Computed values

With r2SCAN meta-GGA, we obtain for BaMgIn3 (I-4m2) (+0.75% uniaxial strain along [100]) an atomic volume of 30 Å3/atom.
With PET-OMat-S (machine-learned potential), we obtain for HgInPSe (R3m) an atomic volume of 28 Å3/atom.
Calculations on Fe6BGe2 (P-62m) with r2SCAN meta-GGA yield an atomic volume of 11 Å3/atom.
With r2SCAN meta-GGA, we obtain for Y2Zr2BiSb (I4mm) an atomic volume of 26 Å3/atom.
With r2SCAN meta-GGA, we obtain for Al8PAs4Sb3 (R3m) an atomic volume of 25 Å3/atom.
With HSE06 hybrid DFT, we obtain for ilmenite cadmium metastannate (R-3) (+2% uniaxial strain along [11-20]) an atomic volume of 13 Å3/atom.
With HSE06 hybrid DFT, we obtain for chalcopyrite zinc tin phosphide (+1% biaxial strain in the (110) plane) an atomic volume of 23 Å3/atom.
With WC, we obtain for PbGe3 (P-4m2) an atomic volume of 27 Å3/atom.
Calculations on K2InH5 (P4/mmm) with vdW-DF-cx yield an atomic volume of 18 Å3/atom.
Calculations on Al2Cu (P-3m1) with EAM (force field) yield an atomic volume of 15 Å3/atom. When Al2Cu (I4/mcm) is measured, the volume is 14.96 Å³/atom (diffraction).
Calculations on YbSe (Pm-3m) with r2SCAN meta-GGA yield an atomic volume of 23 Å3/atom. In experiments on YbSe (Fm-3m), the volume is 26.09 Å³/atom (diffraction).
Calculations on MnRh3O8 (R-3m) with rev-vdW-DF2 yield an atomic volume of 11 Å3/atom.